* GaSb-I: LAK shear modulus (Hill average) 37.78 GPa, Young's modulus (Hill average) 91.41 GPa, elastic constant C11 87.59 GPa, elastic constant C12 34.89 GPa, elastic constant C44 48.11 GPa; vs experimental value: shear modulus 34 GPa (polycrystal, 298 K), Young's modulus 76 GPa (sphalerite), C11 88.34 GPa (single crystal, 300 K), C12 40.23 GPa (cubic), C44 43.16 GPa (single crystal, 298 K)
* RbCu<sub>4</sub>Te<sub>3</sub> in P4/mmm, #123: PET-MAD-S 1.6 (machine-learned potential) shear modulus (Hill average) 9.08 GPa, Young's modulus (Hill average) 25.26 GPa, elastic constant C11 57.87 GPa, elastic constant C12 24.96 GPa, elastic constant C13 32.35 GPa, elastic constant C33 49.53 GPa